Simulation summary

BFO (R3c) was studied in DFT (r2SCAN) (remark: not the ground state), where its theoretical band gap equals 0.00 eV.
ZrSnGeSiO8 (Pm) ((1+1) SL) was studied in DFT-PBEsol, where its density equals 5.769 g/cm³, its mean distance to the nearest neighbour equals 1.905 Å, its lattice constant a equals 4.534 Å, its lattice constant b equals 3.022 Å, its lattice constant c equals 9.215 Å and its β of the conventional cell equals 90.53 °.
PdPtBiSn (P3m1) ((1+1) SL) was studied in DFT (r2SCAN), where its volume equals 21.5 Å³ per atom.
AuBiNCl (R3m) was studied in rVV10, where its volume equals 22.0 Å³ per atom.
Within DFT-PBEsol, GeSi3 (P3m1) is found to have a density of 3.159 g/cm³, a mean distance to the nearest neighbour of 2.367 Å, a lattice constant a of 3.863 Å, a lattice constant c of 6.380 Å and a mean distance from Ge to its 4 nearest neighbours of 2.388 Å.
PdCo4 (C2/m) was studied in DFT-PBEsol, where its magnetic moment equals 1.41 μB per atom.
Within SevenNet-0 (machine-learned potential), silver gallium oxide (P3m1) is found to have a volume of 14.2 Å³ per atom. In the lab, AgGaO2 (Pna21) shows a volume of 13.59 Å³/atom (293 K, diffraction).
A sheet of zirconium ditelluride (bilayer, 180° twist, Te on top of Te) was studied in PBE+D3(BJ), where its work function equals 4.85 eV.
A sheet of InGaS2 (bilayer, 180° twist, S on top of In) was studied in HSE06@PBE (remark: doubtful), where its ionization energy equals 6.86 eV.
HfTiNbN3 (P3m1) was studied in PET-OMAD-S (machine-learned potential), where its elastic constant C44 equals 196.1 GPa, its highest zone-centre vibration of the computed cell equals 571.3 cm⁻¹, its Poisson's ratio (Hill average) equals 0.279, its longitudinal speed of sound in a polycrystal equals 6.984 km/s, its transverse speed of sound in a polycrystal equals 3.870 km/s and its elastic Debye temperature equals 587.7 K.
Hf5Ti5Nb2 (Pm) ((1+1) SL) was studied in DFT-PBE, where its density equals 9.303 g/cm³, its mean distance to the nearest neighbour equals 2.884 Å, its lattice constant a equals 6.737 Å, its lattice constant b equals 3.442 Å, its lattice constant c equals 10.50 Å and its β of the conventional cell equals 105.0 °.
δ-hafnium mononitride was studied in DFT-PBE, where its bulk modulus equals 265 GPa. Experiment gives HfN (Fm-3m) a bulk modulus of 306 GPa (rock salt).
Within DFT-PBEsol, LiAg2Ge (Fm-3m) is found to have a formation energy of -0.18 eV per atom.
Within MS2, CeLaTa2Se2 (P4mm) is found to have a volume of 25.3 Å³ per atom.
CdMg3Se4 (Cm) was studied in TPSS, where its hole mass (harmonic mean over directions) equals 0.483 m_e.
Within DFT (LDA), Zn2GeSe2S2 (P-42m) ((2+2) SL) is found to have a density of 4.743 g/cm³, a mean distance to the nearest neighbour of 2.296 Å, a lattice constant a of 5.411 Å, a lattice constant c of 10.17 Å, a mean distance from S to its 3 nearest neighbours of 2.277 Å and a mean distance from Se to its 3 nearest neighbours of 2.392 Å.